Computed values

Within HSE12s+SOC, CaPt3Cu2 (space group P6/mmm) (on the lattice of BaPt3Cu2) is found to have a theoretical band gap of 0.0 eV. double half-Heusler InNi2Ti2Sb was studied in evGW0@r2SCAN, where its theoretical band gap equals 0.9 eV. ordered Zn0.5Hg0.5Se (space group Cmmm) was studied in AM05 (remark: doubtful: the gap is so narrow that the bands may be crossed or inverted), where its theoretical band gap equals 0.1 eV. BiCuO2 (space group C2/m) was studied in PBEsol0, where its theoretical band gap equals 2.8 eV. Y2GeO5 (space group Cmc21) was studied in hybrid DFT (HSE06), where its theoretical band gap equals 3.9 eV. Within PBEsol+SOC, CaCsP (space group P4/nmm) (+1% biaxial strain in the (001) plane) is found to have a theoretical band gap of 1.6 eV. CuPt-ordered Ga0.5Al0.5As was studied in revM06, where its theoretical band gap equals 3.2 eV. 2H-CrS2 (+1.8% shear strain between [11-20] and [0001]) was studied in HSE06+D3, where its theoretical band gap equals 1.3 eV. Within hybrid DFT (HSE06), In2Ba3O6 (space group I4/mmm) (+4.5% shear strain between [110] and [001]) is found to have a theoretical band gap of 2.2 eV. In experiments on unstrained In2Ba3O6 (tetragonal, I4/mmm), the band gap is 2.8 eV (powder). Nb2CaO6 (space group C2/m) was studied in DD-PBE0+SOC, where its theoretical band gap equals 6.1 eV. ordered Mg0.5Zn0.5Sr (space group P4/mmm) was studied in PBEsol+SOC, where its theoretical band gap equals 0.0 eV. Within r2SCAN+D4, gamma-InSe is found to have a theoretical band gap of 0.8 eV. Experimentally, it has a band gap of 1.26 eV (300 K, Photoluminescence). Within DFT (LDA), Al2ZnS4 (space group P-42m) (on the lattice of ZnAl2Se4) is found to have a theoretical band gap of 2.2 eV. Experimentally, unstrained Al2ZnS4 (spinel, Fd-3m) has a band gap of 3.42 eV. Within DFT (PBEsol), CGe5Si2 (space group P3m1) is found to have a theoretical band gap of 0.0 eV. ordered In0.2Al0.8P (space group I-4) was studied in hybrid DFT (HSE06), where its theoretical band gap equals 2.4 eV. Sr3Ti2SnO9 (space group P-3m1) (-2.4% uniaxial strain along [11-20]) was studied in DD-RSH-CAM, where its theoretical band gap equals 5.5 eV. Within r2SCAN+SOC, CuScBaTe3 (space group Cmcm) is found to have a theoretical band gap of 0.3 eV. Within hybrid DFT (HSE06), Nb3Co2Ga3 (space group P-62m) is found to have a theoretical band gap of 0.0 eV. AuZr (space group Cmcm) (on the lattice of ZrRh) was studied in r2SCAN+rVV10, where its theoretical band gap equals 0.0 eV. Within LDA (VWN), GaZn2CaSi (space group I4mm) is found to have a theoretical band gap of 0.0 eV. Cd2PbSeS2 (space group Cm) was studied in DFT (r2SCAN), where its theoretical band gap equals 2.1 eV. Within LDA (VWN), PtAu3 (space group Pmmm) is found to have a theoretical band gap of 0.0 eV. Ti2VS3Se3 (space group P3m1) was studied in HISS, where its theoretical band gap equals 0.0 eV. LiBO2 (space group I-42d) was studied in hybrid DFT (HSE06), where its theoretical band gap equals 9.2 eV. Experiment gives LiBO2 (P21/c) an optical gap of 7.56 eV (vacuum-UV transmission cutoff). Within HSE12s, ordered SrS0.5Te0.5 (space group R3m) is found to have a theoretical band gap of 2.4 eV. Within vdW-DF2, Ru2W2CN (space group Pm) is found to have a theoretical band gap of 0.0 eV. Within vdW-DF3-opt1, MoWN2 (space group P-6m2) (on the lattice of ZrWN2) is found to have a theoretical band gap of 0.0 eV. ZnSrBaN2 (space group I4mm) was studied in hybrid DFT (HSE06), where its theoretical band gap equals 1.6 eV. Within HSE06+D3, PdSe2Br6 (space group P-1) is found to have a theoretical band gap of 2.4 eV. Within hybrid DFT (HSE06), InCa2SbO6 (space group C2/m) (-0.8% biaxial strain in the (100) plane) is found to have a theoretical band gap of 3.9 eV. When unstrained InCa2SbO6 (P21/c) is measured, the band gap is 4.5 eV (powder, diffuse reflectance). Within DFT (r2SCAN), Sc6TeO12 (space group R-3) is found to have a theoretical band gap of 4.3 eV. Within hybrid DFT (HSE06), Cu2Mg2Ba (space group I4/mmm) (on the lattice of CaMg2Cu2) is found to have a theoretical band gap of 0.0 eV.